Relaxed structures from a DFT study of Co on Al's site in AlSb (F-43m)

They can include metastable forms, forms that only their symmetry keeps from distorting, and reference structures, such as a clean host or a free molecule. Many lattices were held, and may come from another functional.

A supercell with the defect (31 Al, 1 Co and 32 Sb atoms, charge -1, net moment 3 μB), relaxed in r2SCAN:
64
Lattice="0 12.3673 0 -12.3673 0 0 0 0 12.3673" pbc="T T T"
Co -0.001 0.002 0
Al -9.3 3.076 0.032
Al -6.183 6.186 0.001
Al 0.001 6.185 0.001
Al -3.068 9.303 0.032
Sb -10.873 1.495 1.494
Sb -4.627 1.539 1.538
Sb -7.731 4.64 1.547
Sb -1.544 4.623 1.54
Sb -10.826 7.745 1.547
Sb -4.635 7.732 1.546
Sb -7.741 10.816 1.537
Sb -1.494 10.878 1.5
Al -9.3 0.019 3.062
Al -12.345 3.064 3.068
Al -6.183 3.08 3.082
Al -9.283 6.189 3.09
Al -3.086 6.177 3.085
Al -6.187 9.28 3.087
Al -0.031 9.298 3.071
Al -3.073 12.341 3.071
Sb -7.735 1.535 4.629
Sb -1.543 1.537 4.628
Sb -10.826 4.629 4.632
Sb -4.635 4.626 4.632
Sb -7.73 7.732 4.64
Sb -1.545 7.729 4.637
Sb -10.822 10.818 4.626
Sb -4.638 10.823 4.638
Al -6.186 0.002 6.184
Al -9.279 3.083 6.183
Al -3.083 3.085 6.181
Al -12.364 6.183 6.181
Al -6.179 6.18 6.18
Al -9.276 9.284 6.187
Al -3.085 9.282 6.187
Al -12.362 12.365 6.185
Sb -10.826 1.548 7.744
Sb -4.637 1.546 7.732
Sb -7.73 4.636 7.728
Sb -1.545 4.64 7.732
Sb -10.823 7.732 7.732
Sb -4.637 7.732 7.731
Sb -7.735 10.835 7.741
Sb -1.543 10.825 7.744
Al -3.072 0.028 9.296
Al -6.186 3.09 9.281
Al -0.031 3.072 9.298
Al -9.28 6.18 9.279
Al -3.085 6.192 9.283
Al -12.339 9.3 9.298
Al -6.182 9.284 9.28
Al -9.301 12.352 9.306
Sb -7.741 1.553 10.832
Sb -10.825 4.626 10.823
Sb -4.635 4.639 10.824
Sb -7.731 7.731 10.822
Sb -1.543 7.748 10.828
Sb -4.625 10.823 10.824
Sb -1.496 1.493 10.869
Sb -10.874 10.875 10.873
Al -3.07 3.067 12.336
Al -9.301 9.296 12.336
Al -6.186 12.365 12.364

A supercell with the defect (107 Al, 1 Co and 108 Sb atoms, charge -1, net moment 3 μB), relaxed in r2SCAN:
216
Lattice="0 18.5509 0 -18.5509 0 0 0 0 18.5509" pbc="T T T"
Al -12.379 0 0.002
Al -15.486 3.071 0.036
Al -9.276 3.09 -0.001
Al -12.37 6.184 0.003
Al 0.001 6.171 -0.002
Al -15.462 9.279 -0.001
Al -9.274 9.277 0.001
Al -3.088 9.277 0
Al -12.369 12.37 -0.001
Al -6.178 12.375 0.005
Al -0.003 12.387 0.005
Al -9.275 15.462 0
Al -3.066 15.494 0.03
Sb -17.058 1.492 1.494
Sb -10.823 1.544 1.545
Sb -4.623 1.538 1.535
Sb -13.914 4.637 1.545
Sb -7.728 4.635 1.545
Sb -1.544 4.618 1.537
Sb -17.005 7.727 1.544
Sb -10.821 7.731 1.547
Sb -4.636 7.727 1.545
Sb -13.914 10.824 1.547
Sb -7.728 10.823 1.546
Sb -1.545 10.825 1.547
Sb -17.006 13.933 1.547
Sb -10.822 13.914 1.547
Sb -4.632 13.926 1.543
Sb -13.929 17.001 1.538
Sb -7.727 17.006 1.545
Sb -1.49 17.062 1.494
Al -15.487 0.019 3.06
Al -9.275 -0.001 3.09
Al -18.529 3.061 3.063
Al -12.372 3.09 3.091
Al -6.175 3.076 3.076
Al -15.46 6.179 3.092
Al -9.275 6.181 3.09
Al -3.084 6.168 3.077
Al -12.369 9.276 3.092
Al -6.181 9.274 3.09
Al 0.001 9.274 3.089
Al -15.467 12.377 3.085
Al -9.275 12.369 3.091
Al -3.093 12.374 3.091
Al -12.377 15.466 3.083
Al -6.18 15.461 3.094
Al -0.033 15.483 3.067
Al -3.071 18.519 3.063
Sb -13.918 1.532 4.626
Sb -7.727 1.544 4.636
Sb -1.548 1.536 4.619
Sb -17.009 4.625 4.627
Sb -10.822 4.635 4.637
Sb -4.634 4.625 4.626
Sb -13.914 7.729 4.639
Sb -7.728 7.727 4.637
Sb -1.543 7.717 4.629
Sb -17.005 10.823 4.637
Sb -10.821 10.821 4.639
Sb -4.636 10.82 4.637
Sb -13.914 13.914 4.637
Sb -7.729 13.913 4.638
Sb -1.543 13.915 4.636
Sb -17.007 16.999 4.62
Sb -10.823 17.003 4.636
Sb -4.635 17.008 4.636
Al -12.37 0 6.179
Al -15.461 3.08 6.171
Al -9.274 3.09 6.181
Al -3.085 3.077 6.17
Al -18.545 6.173 6.177
Al -12.369 6.18 6.183
Al -6.178 6.172 6.173
Al -15.46 9.277 6.184
Al -9.274 9.273 6.183
Al -3.085 9.269 6.175
Al -12.369 12.37 6.183
Al -6.182 12.366 6.183
Al -0.001 12.371 6.182
Al -15.466 15.465 6.176
Al -9.276 15.459 6.183
Al -3.092 15.459 6.18
Al -6.181 18.548 6.182
Al -0.002 18.543 6.165
Sb -17.007 1.533 7.72
Sb -10.821 1.544 7.728
Sb -4.637 1.545 7.729
Sb -13.917 4.625 7.722
Sb -7.728 4.636 7.728
Sb -1.543 4.625 7.722
Sb -17.005 7.726 7.728
Sb -10.822 7.728 7.73
Sb -4.631 7.719 7.719
Sb -13.914 10.824 7.732
Sb -7.728 10.819 7.73
Sb -1.545 10.819 7.728
Sb -17.005 13.916 7.731
Sb -10.822 13.914 7.732
Sb -4.637 13.912 7.73
Sb -13.914 17.003 7.729
Sb -7.729 17.005 7.73
Sb -1.545 17.004 7.728
Al -15.461 -0.002 9.277
Al -9.275 -0.001 9.276
Al -3.089 0 9.276
Al -18.546 3.083 9.271
Al -12.369 3.089 9.275
Al -6.182 3.091 9.275
Al -15.458 6.177 9.272
Al -9.274 6.182 9.275
Al -3.084 6.177 9.27
Al -12.368 9.276 9.276
Al -6.176 9.269 9.269
Al 0.001 9.275 9.275
Al -15.458 12.374 9.28
Al -9.274 12.367 9.276
Al -3.089 12.368 9.276
Al -18.549 15.465 9.28
Al -12.369 15.461 9.279
Al -6.181 15.46 9.276
Sb -13.915 1.546 10.824
Sb -7.731 1.547 10.823
Sb -1.545 1.546 10.824
Sb -17.005 4.635 10.821
Sb -10.822 4.637 10.821
Sb -4.637 4.639 10.82
Sb -13.914 7.727 10.82
Sb -7.728 7.73 10.82
Sb -1.545 7.729 10.821
Sb -17.005 10.823 10.823
Sb -10.822 10.823 10.823
Sb -4.636 10.819 10.82
Sb -13.92 13.924 10.832
Sb -7.729 13.913 10.823
Sb -1.545 13.915 10.824
Sb -17.011 17.015 10.833
Sb -10.822 17.008 10.825
Sb -4.636 17.005 10.823
Al -12.37 0.002 12.375
Al -6.181 0.002 12.369
Al -0.005 0.007 12.387
Al -15.468 3.085 12.377
Al -9.279 3.091 12.372
Al -3.092 3.094 12.37
Al -12.369 6.181 12.369
Al -6.181 6.185 12.368
Al -0.001 6.182 12.369
Al -15.46 9.274 12.368
Al -9.275 9.277 12.367
Al -3.086 9.28 12.371
Al -18.546 12.375 12.373
Al -12.37 12.372 12.369
Al -6.18 12.369 12.368
Al -15.464 15.472 12.383
Al -9.274 15.461 12.369
Al -3.084 15.467 12.376
Sb -4.637 1.545 13.914
Sb -17.01 1.55 13.934
Sb -10.829 1.554 13.924
Sb -13.916 4.637 13.916
Sb -7.73 4.639 13.913
Sb -1.544 4.637 13.916
Sb -17.006 7.73 13.917
Sb -10.822 7.73 13.913
Sb -4.636 7.732 13.914
Sb -13.915 10.822 13.914
Sb -7.729 10.823 13.914
Sb -1.546 10.833 13.92
Sb -17.013 13.925 13.924
Sb -10.822 13.916 13.915
Sb -4.637 13.916 13.915
Sb -13.919 17.02 13.926
Sb -7.729 17.007 13.915
Sb -1.55 17.011 13.931
Al -9.278 0.003 15.461
Al -3.072 0.032 15.482
Al -12.383 3.089 15.475
Al -6.181 3.093 15.458
Al -0.033 3.071 15.486
Al -15.468 6.175 15.468
Al -9.276 6.183 15.46
Al -3.091 6.182 15.459
Al -12.369 9.276 15.46
Al -6.181 9.279 15.461
Al 0.001 9.282 15.464
Al -15.461 12.375 15.459
Al -9.274 12.371 15.461
Al -3.086 12.383 15.472
Al -18.53 15.491 15.488
Al -12.372 15.463 15.46
Al -6.176 15.467 15.466
Al -15.487 18.532 15.492
Sb -13.931 1.549 17.019
Sb -7.728 1.546 17.005
Sb -17.007 4.62 17.008
Sb -10.823 4.639 17.007
Sb -4.635 4.635 17.006
Sb -13.915 7.729 17.005
Sb -7.729 7.73 17.006
Sb -1.544 7.728 17.006
Sb -17.008 10.834 17.012
Sb -10.821 10.822 17.006
Sb -4.636 10.825 17.007
Sb -13.915 13.916 17.008
Sb -7.727 13.915 17.006
Sb -1.547 13.935 17.012
Sb -10.823 17.007 17.007
Sb -4.623 17.008 17.003
Sb -1.496 1.492 17.054
Sb -17.058 17.058 17.057
Co -18.549 0.004 18.548
Al -3.068 3.065 18.517
Al -6.181 6.181 18.548
Al -15.485 15.482 18.518
Al -6.174 18.548 18.546

A supercell with the defect (31 Al, 1 Co and 32 Sb atoms, charge -1, net moment 3 μB), relaxed in HSE06 with r2SCAN's correction to the forces for the k-mesh:
64
Lattice="0 12.3073 0 -12.3073 0 0 0 0 12.3073" pbc="T T T"
Al -9.245 3.063 0.025
Al -3.063 9.245 0.027
Al -6.153 12.305 0
Co -0.005 12.305 0.007
Sb -10.795 1.514 1.51
Sb -4.605 1.535 1.535
Sb -7.692 4.62 1.536
Sb -1.535 4.605 1.535
Sb -10.772 7.702 1.536
Sb -4.621 7.692 1.538
Sb -7.703 10.768 1.535
Sb -1.517 10.791 1.519
Al -9.246 0.027 3.057
Al -12.28 3.061 3.06
Al -6.151 3.073 3.067
Al -9.239 6.156 3.073
Al -3.073 6.151 3.068
Al -6.16 9.235 3.075
Al -0.027 9.242 3.064
Al -3.065 12.281 3.065
Sb -7.689 1.535 4.612
Sb -1.536 1.535 4.605
Sb -10.774 4.614 4.619
Sb -4.612 4.611 4.611
Sb -7.698 7.692 4.617
Sb -1.542 7.688 4.619
Sb -10.77 10.77 4.604
Sb -4.62 10.769 4.621
Al -6.153 0.006 6.155
Al -9.234 3.069 6.153
Al -3.068 3.074 6.152
Al -12.306 6.156 6.154
Al -6.153 6.151 6.152
Al -9.234 9.24 6.153
Al -3.075 9.234 6.16
Al 0 12.305 6.152
Sb -10.771 1.534 7.7
Sb -4.615 1.54 7.692
Sb -7.694 4.61 7.693
Sb -1.534 4.62 7.693
Sb -10.773 7.697 7.69
Sb -4.618 7.691 7.698
Sb -7.69 10.776 7.693
Sb -1.538 10.77 7.703
Al -3.06 0.029 9.246
Al -6.153 3.075 9.238
Al -0.025 3.06 9.244
Al -9.237 6.152 9.229
Al -3.071 6.158 9.237
Al -6.154 9.236 9.237
Al -12.279 9.25 9.248
Al -9.247 12.284 9.248
Sb -7.701 1.537 10.772
Sb -1.509 1.51 10.795
Sb -10.77 4.605 10.767
Sb -4.614 4.618 10.775
Sb -7.696 7.69 10.769
Sb -1.536 7.704 10.772
Sb -10.797 10.8 10.799
Sb -4.605 10.77 10.77
Al -3.058 3.06 12.279
Al -12.306 6.153 12.305
Al -6.156 6.157 12.304
Al -9.248 9.247 12.278

A supercell with the defect (31 Al, 1 Co and 32 Sb atoms, charge -1, net moment 3 μB), relaxed in PBEsol with r2SCAN's correction to the forces for the k-mesh:
64
Lattice="0 12.3379 0 -12.3379 0 0 0 0 12.3379" pbc="T T T"
Al -9.284 3.058 0.038
Al -6.172 6.18 0.012
Al -3.048 9.293 0.03
Sb -1.444 10.896 1.445
Sb -10.883 1.456 1.457
Sb -4.615 1.535 1.531
Sb -7.719 4.626 1.55
Sb -1.542 4.61 1.537
Sb -10.796 7.72 1.536
Sb -4.618 7.73 1.544
Sb -7.725 10.787 1.532
Al -9.286 0.018 3.045
Al -0.025 9.286 3.041
Al -3.048 12.314 3.046
Al -12.314 3.05 3.053
Al -6.166 3.072 3.076
Al -9.261 6.175 3.09
Al -3.078 6.168 3.076
Al -6.17 9.266 3.087
Sb -7.721 1.53 4.615
Sb -1.538 1.534 4.617
Sb -10.805 4.616 4.623
Sb -4.62 4.617 4.62
Sb -7.712 7.719 4.634
Sb -1.534 7.721 4.612
Sb -10.797 10.79 4.611
Sb -4.618 10.813 4.621
Al -6.169 0.006 6.175
Al -9.263 3.069 6.168
Al -3.073 3.079 6.17
Al -6.165 6.163 6.166
Al -0.003 6.172 6.17
Al -9.259 9.263 6.175
Al -3.076 9.263 6.163
Al -12.336 12.329 6.167
Sb -10.801 1.531 7.725
Sb -4.623 1.549 7.725
Sb -7.715 4.618 7.705
Sb -1.536 4.622 7.725
Sb -10.803 7.721 7.723
Sb -4.62 7.713 7.704
Sb -7.72 10.807 7.726
Sb -1.543 10.797 7.727
Al -3.06 0.026 9.284
Al -0.03 3.046 9.285
Al -6.175 3.087 9.269
Al -9.263 6.158 9.253
Al -3.078 6.177 9.262
Al -12.312 9.29 9.29
Al -6.168 9.253 9.252
Al -9.287 12.313 9.296
Sb -7.726 1.544 10.808
Sb -10.798 4.606 10.797
Sb -4.624 4.634 10.807
Sb -7.721 7.711 10.791
Sb -1.539 7.727 10.804
Sb -4.617 10.79 10.795
Sb -1.463 1.453 10.879
Sb -10.888 10.887 10.89
Co -12.335 0.014 12.333
Al -3.056 3.055 12.305
Al -12.336 6.164 12.336
Al -9.288 9.28 12.301
Al -6.17 12.332 12.334
